Calculated properties

With r²SCAN, we obtain for CdF9ScZr in P3m1 a calculated bandgap energy of 6.9 eV.
Calculations on monoclinic CrS with HSE06 yield a heat of formation of -1.0 eV/atom. Measurements on it find a formation enthalpy of -155.65 kJ/mol (monoclinic, 298 K).
With r²SCAN, we obtain for CdPd(CN)6 in Fm-3m a magnetic moment per atom of 0.0 μ_B/atom.
Calculations on Eu3LiN2 in R-3m with the Hubbard-I limit (on PBEsol, with multiplets scaled to measurement) yield a f-ion valence in the Hubbard-I approximation of 3 and a valence-band-to-f charge-transfer energy in the Hubbard-I approximation of 0.0 eV.
Calculations on BC8N in R3m with r2SCANh yield a calculated bandgap energy of 4.7 eV.
With PBE, we obtain for F6FeLiNi in Cm a volumetric mass density of 3.81 g/cm3, an energy above the convex hull of competing phases of 26 meV atom⁻¹ and an atomization energy per atom of 4.21 eV/atom.
With r2SCANh, we obtain for B2Hg3O6 in R-3c a magnetic moment per atom of 0.0 μ_B/atom.
Calculations on CsNiPb4 in I4/mcm with r²SCAN yield a V/N of 34 Å³ per atom.
With r2SCAN+U, we obtain for MnNi4O5 in P63/mmc a V/N of 9 Å³ per atom.
Calculations on orthorhombic CrO4V with r2SCAN+rVV10 yield a magnetic moment per atom of 0.0 μ_B/atom.
Calculations on BiEu2O2 in I4/mmm with r²SCAN yield a compression modulus of 44 GPa.
Calculations on As2HgLi4 in P63/mmc with HSE06 yield a calculated direct band gap of 1.32 eV.
With r²SCAN, we obtain for BiNaO6Sr3 in R-3c a magnetic moment per atom of 0.0 μ_B/atom.
Calculations on LiIn2AlF6 in Fm-3m with r²SCAN yield a magnetic moment per atom of 0.0 μ_B/atom.
With r2SCAN+rVV10, we obtain for Ac2AgO4 in I4/mmm a volumetric mass density of 9.27 g/cm3, an atomization energy per atom of 5.75 eV/atom and an electronic density of states at the Fermi level N(E_F) of 0.13 per eV per atom.
Calculations on PbMn15O16 in I-42m with r2SCAN+U yield a largest local moment of 4.00 Bohr magnetons, a magnetisation μ_0M of 0.13 T and a lowest energy among non-FM spin configurations, referenced to FM of -163 meV per magnetic atom.